At the optB88-vdW level, Cu2ClBr (P3m1) shows a mean electron effective mass of 0.14 electron masses.
At the hybrid DFT (HSE06) level, HgZn3S3Se (P3m1) (+3% uniaxial strain along [1-100], other dimensions held) shows a theoretical smallest direct gap of 1.877 eV.
According to PW91, a two-dimensional crystal of MoW3S2Se6 (-1% in-plane biaxial strain) has a theoretical band gap of 1.6 eV.
At the DFT (PBEsol) level, K3Re2OBr10 (I4/mmm) (uniaxial [001] strain of -3%) shows a volume of 30 Å³ per atom.
At the PET-MAD-S 1.6 (machine-learned potential) level, Al3GaBi4 (P-43m) (-0.5% (001) biaxial strain) shows a volume of 32 Å³ per atom.
At the MACE-MPA-0 (machine-learned potential) level, CaIn (Pm-3m) shows a shear modulus (Hill average) of 21.41 GPa, a Young's modulus (Hill average) of 52.17 GPa, an elastic constant C11 of 47.39 GPa, an elastic constant C12 of 22.63 GPa, an elastic constant C44 of 30.89 GPa and a Poisson's ratio (Hill average) of 0.218.
At the DFT (r2SCAN) level, HfGeSi2O8 (P2) (on the lattice of HfSnSi2O8) shows a mean distance to the nearest neighbour of 1.851 Å and a mean distance from the Ge site to its 6 nearest neighbours of 1.949 Å.
In experiments on ZrNi5 (F-43m), the band gap is 0 eV (AuBe5 type, a metal, no gap). At the DFT (PBE) level, ZrNi5 (F-43m) shows a theoretical band gap of 0.0 eV.
At the MACE-MPA-0 (machine-learned potential) level, Ti2NiSi6 (Immm) (remark: without LO-TO splitting) shows a highest zone-center phonon frequency of 332 cm⁻¹.
According to PET-OMat-S (machine-learned potential), wurtzite indium(III) arsenide has a lowest optical phonon at the zone centre (negative if imaginary) of 40.37 cm⁻¹.
In the lab, unstrained NaF (Fm-3m) shows an electronic permittivity of 1.74. In the lab, unstrained NaF (NaCl structure, Fm-3m) shows a refractive index of 1.325 (at 589 nm, 298 K). According to DFT (PBE), rock-salt NaF (Fm-3m) (+2% biaxial strain in the (111) plane) has a lowest optical phonon at the zone centre (negative if imaginary) of 211.1 cm⁻¹, a mean electronic relative permittivity of 1.847, a long-wavelength refractive index (mean over directions) of 1.359 and a birefringence (extraordinary less ordinary index) of -0.004.
At the SevenNet-0 (machine-learned potential) level, Pt3Al7 (Im-3m) shows a longitudinal speed of sound in a polycrystal of 4.419 km/s, a transverse speed of sound in a polycrystal of 1.632 km/s and an elastic Debye temperature of 214.1 K.
At the DFT (LDA) level, β-niobium subnitride (-1.2% (0001) biaxial strain) shows a strain normal to the (0001) plane of 1.100 %.
According to HSEsol, In2GaN3 (P3m1) has a theoretical band gap of 0.9 eV.
According to SevenNet-l3i5 (machine-learned potential), MgGeN2 (magnesium germanium nitride) (P3m1) has a bulk modulus of 136 GPa.
According to DFT (PBEsol), Al3P2As (P3m1) has an elastic constant C13 of 43.72 GPa, an elastic constant C33 of 157.7 GPa and an elastic constant C44 of 38.36 GPa.
According to PET-OMat-S (machine-learned potential), Sr4GeBr4 (P-43m) (fixed Ca4GeBr4 cell) has an elastic constant C11 of 49.50 GPa, an elastic constant C12 of 33.44 GPa and an elastic constant C44 of -9.19 GPa.
According to GW (G₀W₀@PBE), MoWSSe3 (P3m1) (remark: doubtful) has a theoretical band gap of 1.3 eV.
At the SevenNet-l3i5 (machine-learned potential) level, MgCd3Zn2O6 (Cm) (+1.6% equibiaxial strain in (001), other strain components zero) shows an energy relative to the unstrained cell of 5.649 meV/atom and a mean in-plane stress, positive in tension of 3.758 GPa.
At the DFT (LDA) level, GeSe2 (germanium(IV) selenide) (P-3m1) shows a bulk modulus of 38 GPa.
According to MACE-MPA-0 (machine-learned potential), MnCoPdNi (Pmm2) (-3% equibiaxial strain in (001), other strain components zero) has an energy relative to the unstrained cell of 31.04 meV/atom and a mean in-plane stress, positive in tension of -13.54 GPa.
At the PET-MAD-S 1.6 (machine-learned potential) level, Li4SnCO6 (C2) (at 16 gigapascals) shows a volume of 9 Å³ per atom.
When BaBiO3 (P21/c) is measured, the volume is 16.36 Å³/atom (diffraction). At the DFT (r2SCAN) level, low-temperature monoclinic BaBiO3 (P21/c) shows a volume of 17 Å³ per atom.
At the DFT (PBE) level, TiSnS2Se2 (P3m1) (remark: doubtful: the gap is so narrow that the bands may be crossed or inverted) shows a theoretical band gap of 0.1 eV.
According to PET-MAD-S 1.6 (machine-learned potential), In3AlP2N2 (Imm2) has a formation energy of -0.3 eV per atom.
At the DFT (PBE) level, V4MnSb2 (I4/mcm) shows a volume of 16 Å³ per atom.
At the DFT (LDA) level, AgAl (P3m1) (fixed CoAl cell) shows a density of states within about 0.2 eV of the Fermi level of 0.234 states/eV per atom and a mean Fermi velocity of 7.395 10⁵ m/s.
At the DFT (PBEsol) level, SO2 (sulfur(IV) oxide) (P4_32_12) shows a shear modulus (Hill average) of 3.39 GPa, a Young's modulus (Hill average) of 8.12 GPa, an elastic constant C11 of 7.88 GPa, an elastic constant C12 of 3.61 GPa, an elastic constant C13 of 2.09 GPa and an elastic constant C33 of 9.17 GPa.
According to DFT (PBE), Hf10MnSb5 (I422) has a net magnetic moment of 0.1 μB per atom.
According to DFT (r2SCAN), TeMoO6 (P4mm) has a volume of 14 Å³ per atom.
When RbI (Fm-3m) is measured, the band gap is 6.1 eV (rocksalt). At the DFT (r2SCAN) level, rock-salt rubidium iodide shows a theoretical smallest direct gap of 4.442 eV.
At the SevenNet-0+D3(BJ) (machine-learned potential) level, ZnSiN2 (zinc silicon nitride) (R3m) shows a formation energy of -0.6 eV per atom.